Calculated properties

ZrTaGa₄ [P6/mmm, hexagonal] was studied in HSE, where its mean density of states in a window of roughly ±0.2 eV centred on EF equals 0.679 states/eV per atom. Ca₂MgCu₂ [Immm, orthorhombic] was studied in HSE (remark: without LO-TO splitting), where its highest-frequency Γ mode without LO–TO splitting equals 210 1/cm. Li₂CaPbCl₆ [R3, rhombohedral] was studied in r²SCAN+D3(BJ), where its electron effective mass equals 1.16 m0. Within OFR2, CaCu₄P₂ [P4₂/mnm, tetragonal] (remark: doubtful: it includes the strain energy of another functional's geometry) is found to have a formation enthalpy of -0.5 eV atom⁻¹. Within HSE, In₂GeF₆ [C2/m, monoclinic] (on the lattice of In2TiF6) is found to have an onset energy of strong light absorption (abs. coeff. 10/μm) of 3.693 eV, a reflectivity at 589 nm of 10.40 %, an index of refraction at 589 nm of 1.952, an imaginary part of the refractive index at 589 nm of 0.000, an index of refraction at 193 nm of 1.254 and an imaginary part of the refractive index at 193 nm of 0.778. As measured, unstrained Cr2Se3 (R-3) has an ordered moment of 2.6 μB (for Cr, 6.5 K, quoted from the magnetic structure study of Adachi et al.). Within vdW-DF2, dichromium triselenide [P-31c, trigonal] (+3% biaxial strain in the (0001) plane) is found to have a mean density of states in a window of roughly ±0.4 eV centred on EF of 0.266 states/eV per atom, a DOS spin polarization near EF of 83.61 % and a highest spin magnetic moment among all atomic sites of 2.983 μB. Within GGA-PBEsol, Ga₂Al₂PAs₃ [P3m1, trigonal] (-1% uniaxial strain along [0001]) is found to have an electron effective mass of 0.14 m0. BaMoWO₆ [P-31m, trigonal] was studied in GGA-PBEsol, where its formation enthalpy equals -2.3 eV atom⁻¹. Ti₄InPbN₂ [P-6m2, hexagonal] was studied in PET-MAD-S 1.6 (machine-learned potential), where its formation enthalpy equals -1.1 eV atom⁻¹. AgCu₂In₄ [R-3m, rhombohedral] was studied in HSE, where its volume equals 21 Å^3/atom. Within r²SCAN, Zn2SbMn3O8 [R-3m] (remark: not the ground state) is found to have a theoretical density of 5.591 g/cm³, a mean nearest-neighbour distance of 2.002 Å, a lattice constant a of 6.030 Å, a unit cell dimension c of 15.43 Å and a mean bond length between the Mn site and its 6 nearest neighbours of 2.121 Å. α-GeSe [Pnma] (-0.75% uniaxial strain along [010]) was studied in rev-vdW-DF2, where its reciprocal of the direction-averaged inverse hole effective mass equals 0.366 m0, its energy relative to the unstrained structure equals 0.236 meV per atom and its uniaxial normal stress (compression negative) equals -0.370 GPa.